Simulation summary

When Ti2WCoSi4 (titanium tungsten cobalt silicide) (Pm) is calculated with DFT (PBEsol), the heat of formation is -0.47 eV atom⁻¹. We ran Stillinger-Weber (force field) on Cd4Hg2STe5 (P3m1) and found that its second-order elastic constant C44 is 17.33 GPa, its Voigt-Reuss-Hill Poisson ratio ν_VRH is 0.314, its longitudinal wave velocity of the polycrystalline aggregate is 3.310 km/s, its aggregate shear-wave velocity VS is 1.722 km/s and its θD from elastic constants is 180.3 K. In the lab, HgS (F-43m) shows a volume of 25.05 Å³/atom (diffraction). When HgS (P63mc) is calculated with WC, the cell volume per atom is 26.0 A^3/atom. When rock-salt tin monoarsenide is calculated with PET-OMat-S (machine-learned potential) (remark: without LO-TO splitting), the highest phonon wavenumber at q = 0 (without LO–TO splitting) is 79 cm-1.